DFT results

As measured, Ti2AlC (MAX phase, P63/mmc) has a Young's modulus of 277 GPa. As measured, Ti2AlC (P63/mmc) has a shear modulus of 118 GPa (polycrystal, ultrasonic speeds of sound).
Task: estimate the DFT-r2SCAN result for Ti2AlC (R-3m, No. 166).
Answer: shear modulus μ 113 GPa and elastic modulus 268 GPa

Q: What does r²SCAN+U give for pyrochlore bismuth pyrotitanate?
A: The shear modulus μ is 82 GPa and the elastic modulus is 215 GPa.

Q: What does DFT-r2SCAN give for Nb2CoSi2 (C2/m, No. 12)?
A: The shear modulus μ is 122 GPa and the elastic modulus is 307 GPa.

Task: estimate the DFT-r2SCAN result for Ba3MgAu5 (Pmmn, No. 59).
Answer: shear modulus μ 17 GPa and elastic modulus 45 GPa

Task: estimate the r²SCAN+D4 result for La3N2F2 (R-3m, No. 166).
Answer: shear modulus μ 31 GPa and elastic modulus 79 GPa

Q: What does r²SCAN+rVV10 give for rhodium ditelluride (RhTe2) (C2/m, No. 12)?
A: The shear modulus μ is 47 GPa and the elastic modulus is 121 GPa.

Task: estimate the DFT-r2SCAN result for Sc4Ir3Hg3 (P4/mmm, No. 123).
Answer: shear modulus μ 26 GPa and elastic modulus 71 GPa

Q: What does r²SCAN+rVV10 give for ordered Ga0.5Al0.5Te (Cmc2_1, No. 36)?
A: The shear modulus μ is 13 GPa and the elastic modulus is 33 GPa.

Q: What does r²SCAN+U+rVV10 give for Li3Ni3TaO7 (R3, No. 146)?
A: The shear modulus μ is 92 GPa and the elastic modulus is 229 GPa.

Task: estimate the r²SCAN+rVV10 result for LiAl3As2Se2 (P-4m2, No. 115).
Answer: shear modulus μ 29 GPa and elastic modulus 74 GPa

Q: What does r²SCAN+rVV10 give for ordered In0.25Ga0.75N (I-42m, No. 121)?
A: The shear modulus μ is 93 GPa and the elastic modulus is 238 GPa.

Task: estimate the DFT-r2SCAN result for Be2GeSiN4 (Pc, No. 7).
Answer: shear modulus μ 169 GPa and elastic modulus 403 GPa

Task: estimate the DFT-r2SCAN result for alpha-quartz-type GaAsO4 (P3121).
Answer: shear modulus μ 23 GPa and elastic modulus 57 GPa

Q: What does DFT (LDA) give for GaTh2N2 (P4/nmm, No. 129)?
A: The shear modulus μ is 54 GPa and the elastic modulus is 147 GPa.

Q: What does DFT-r2SCAN give for Sc8ThGe2S8 (C2, No. 5)?
A: The shear modulus μ is 55 GPa and the elastic modulus is 136 GPa.

Task: estimate the DFT-r2SCAN result for HfSnO4 (P21212).
Answer: shear modulus μ 82 GPa and elastic modulus 214 GPa

Q: What does DFT-r2SCAN give for Ba4SnO6 (R-3c, No. 167)?
A: The shear modulus μ is 39 GPa and the elastic modulus is 101 GPa.

Q: What does DFT-r2SCAN give for La4Zn3O9 (Pnma, No. 62)?
A: The shear modulus μ is 50 GPa and the elastic modulus is 130 GPa.

Task: estimate the DFT-r2SCAN result for chalcopyrite LiInTe2 (I-42d).
Answer: shear modulus μ 12 GPa and elastic modulus 31 GPa

Task: estimate the DFT-r2SCAN result for Nd2Te3O12 (C2/c, No. 15).
Answer: shear modulus μ 60 GPa and elastic modulus 146 GPa

Q: What does r²SCAN+rVV10 give for Cs2MgTe2 (P-4m2, No. 115)?
A: The shear modulus μ is 10 GPa and the elastic modulus is 25 GPa.

Task: estimate the DFT-r2SCAN result for europium(II) metaborate (EuB2O4) (Pccn, No. 56).
Answer: shear modulus μ 45 GPa and elastic modulus 118 GPa

Q: What does DFT-r2SCAN give for CoIrSi (Pnma, No. 62)?
A: The shear modulus μ is 96 GPa and the elastic modulus is 256 GPa.

Q: What does DFT-r2SCAN give for Ca6Lu4CoNi15GaSi3 (P-1, No. 2)?
A: The shear modulus μ is 50 GPa and the elastic modulus is 130 GPa.

Q: What does DFT-r2SCAN give for wurtzite-derived BeCN2?
A: The shear modulus μ is 309 GPa and the elastic modulus is 705 GPa.

Q: What does r²SCAN+rVV10 give for BiSb7Te12 (C2/m, No. 12)?
A: The shear modulus μ is 20 GPa and the elastic modulus is 49 GPa.

Q: What does DFT-r2SCAN give for Rb2Cr4O7 (P2_1/m, No. 11)?
A: The shear modulus μ is 67 GPa and the elastic modulus is 169 GPa.

Task: estimate the r²SCAN+rVV10 result for CaSnSe2 (P4/mmm, No. 123).
Answer: shear modulus μ 31 GPa and elastic modulus 79 GPa

In experiments on HfO2 (P21/c), the shear modulus is 109.2 GPa (powder, sonic resonance at room temperature). In experiments on HfO2 (monoclinic, P21/c), the Young's modulus is 240 GPa (298 K).
Task: estimate the DFT-r2SCAN result for antipolar orthorhombic hafnium oxide.
Answer: shear modulus μ 124 GPa and elastic modulus 317 GPa

Q: What does DFT-r2SCAN give for PdAg3 (I4/mmm, No. 139)?
A: The shear modulus μ is 36 GPa and the elastic modulus is 98 GPa.

Task: estimate the DFT-r2SCAN result for zinc orthovanadate (Zn3V2O8) (P2_1/c, No. 14).
Answer: shear modulus μ 27 GPa and elastic modulus 71 GPa

Q: What does r²SCAN+rVV10 give for Na2Th2Ir5Si5 (P4/nmm, No. 129)?
A: The shear modulus μ is 44 GPa and the elastic modulus is 110 GPa.